Simulation summary

compound	space group	system	method	remark	result	measured
CdZrSi2O7	C2	-	vdW-DF	-	mean electron mass 0.61 m_e	-
C14H8Fe2N6O4S4	P-1	at a pressure of 4 GPa	HSE06+D3	-	hole mass (harmonic mean over directions) 1.768 m_e; largest spin moment on one atom 3.209 μB	-
HfSiO4	Pmmm	-	DFT (PBEsol)	without LO-TO splitting	top optical phonon 952 cm-1	HfSiO4 (I41/amd): highest zone-centre phonon 1022 cm⁻¹ (powder, Raman spectroscopy)
intermetallic TiNi3	P2_1/m	-	MEAM (force field)	-	lowest optical phonon at the zone centre (negative if imaginary) 95.55 cm⁻¹	-
CO2 (carbon dioxide)	P4_2/mnm	at a pressure of 3 GPa	DD-RSH-CAM	-	calculated band gap 11.97 eV	-
intermetallic TiAu2	I4/mmm	-	AM05	doubtful: the smearing may have much effect on the result	density of states within about 0.2 eV of the Fermi level 0.715 states/eV per atom; spin polarisation near the Fermi level 15.72 %; largest spin moment on one atom 0.155 μB	-
L10 FePt	P4/mmm	+1.6% isotropic strain within the (001) plane	r2SCAN+rVV10	not the ground state	density of states within about 0.4 eV of the Fermi level 0.867 states/eV per atom; largest spin moment on one atom 3.336 μB; energy relative to the unstrained cell 5.501 meV/atom; mean in-plane stress, positive in tension 3.897 GPa	FePt (P4/mmm): ordered moment 2.8 μB (for Fe, by neutron diffraction, on a bulk sample)
Re5Fe	Cmmm	-	PET-OMat-S (machine-learned potential)	-	lowest optical phonon at the zone centre (negative if imaginary) 91.53 cm⁻¹	-
cesium lithium osmium oxide CsLiOsO4	I-4	-	hybrid DFT (HSE06)	-	energy of formation -1.29 eV/atom	-
iron manganese silicide Fe3MnSi4	R3	-	DFT (PBEsol)	-	net moment 0.11 μB/atom	-
intermetallic ZrCoNiZn	F222	-3% isotropic strain within the (110) plane	MS0	-	density of states within about 0.2 eV of the Fermi level 0.594 states/eV per atom; mean Fermi velocity 3.564 10⁵ m/s	-
SiO2 (silica)	Ia-3d	+0.75% isotropic strain within the (111) plane	non-SCC DFTB (tight binding)	-	energy relative to the unstrained cell 0.830 meV/atom; mean in-plane stress, positive in tension 1.081 GPa	-
intermetallic CrAu2	Pnma	-	DFT (PBEsol)	-	lattice constant a 4.920 Å; lattice constant b 4.652 Å; lattice constant c 8.432 Å; density 15.35 g/cm³; mean distance to the nearest neighbour 2.778 Å; shortest distance from Au to its first shell of neighbours 2.761 Å	-
FeGa3 (iron trigallide)	P4_2/mnm	uniaxial strain ∥ [100]: -0.75%	MACE-MPA-0+D3(BJ) (machine-learned potential)	-	energy relative to the unstrained cell 0.357 meV/atom; uniaxial stress, positive in tension -0.991 GPa	-
niobium vanadium telluride Nb3VTe8	P-6m2	-	HSE06+D3(BJ)	-	net moment 0.31 μB/atom	-
intermetallic Li2NiIn	F-43m	-	vdW-DF-cx	-	bulk modulus 62 GPa	-
rubidium gold tin silicide Rb2Au6SnSi	R3m	-	WC	-	density of states within about 0.2 eV of the Fermi level 0.167 states/eV per atom	-
B6As5Sb	Cm	+2% (001) biaxial strain, out-of-plane dimension fixed	GLLB-SC	-	mean electron mass 0.30 m_e	-
SrSbAsO6	P-31c	-	SevenNet-l3i5 (machine-learned potential)	-	energy of formation -1.84 eV/atom	-
CaNa2I4	C2/m	-	DFT (r2SCAN)	-	energy of formation -1.72 eV/atom	-
cesium copper selenide CsCuSe	P6_3/mmc	-	DFT (r2SCAN)	-	elastic constant C33 61.64 GPa; elastic constant C44 16.74 GPa; Poisson's ratio (Hill average) 0.248; longitudinal speed of sound in a polycrystal 3.559 km/s; transverse speed of sound in a polycrystal 2.059 km/s; elastic Debye temperature 222.9 K	-
MgZnSeTe	Cc	-	DFT (r2SCAN)	-	volume 27.6 Å³/atom	-
Pt2HfSe3Te3	P3m1	-	r2SCAN+rVV10	-	volume 24.6 Å³/atom	-
intermetallic ZrCo2	Fd-3m	-	optB86b-vdW	-	volume 13.3 Å³/atom	volume 13.89 Å³/atom (diffraction)
Al2Ga6P5Sb3	R3m	-	vdW-DF-cx	doubtful: it includes the strain energy of another functional's geometry	energy of formation -0.22 eV/atom	-
Mg6Pd2AlGa	Pmm2	+0.5% uniaxial strain along [010]	DFT (r2SCAN)	-	density of states within about 0.2 eV of the Fermi level 0.343 states/eV per atom; uniaxial stress, positive in tension 0.396 GPa	-
cesium gold manganese telluride CsAuMnTe2	Cmme	moments aligned ↑↑↓	hybrid DFT (HSE06)	doubtful: the k-mesh, or the interpolation on it, may be too coarse	energy relative to the parallel start -95.67 meV per Mn atom	-
zirconium iron osmium boride ZrFeOs2B2	Cmmm	ferromagnetic alignment	DFT (r2SCAN)	-	net moment 0.40 μB/atom	-
ZnCu2GeSTe3	Cm	+2.4% isotropic strain within the (001) plane	hybrid DFT (HSE06)	doubtful	calculated smallest direct gap 0.595 eV	-
silver bismuth thallium selenide Ag2BiTlSe4	C2/m	-	DFT (r2SCAN)	-	density 8.169 g/cm³; mean distance to the nearest neighbour 2.839 Å; lattice constant a 13.38 Å; lattice constant b 4.098 Å; lattice constant c 7.117 Å; β of the conventional cell 100.1 °	-
Ti5WZn2	I4/mmm	-	PET-OMAD-S (machine-learned potential)	-	energy of formation -0.12 eV/atom	-
Ga4As3P	P-43m	-	DFT (PBEsol)	-	bulk modulus 73 GPa	-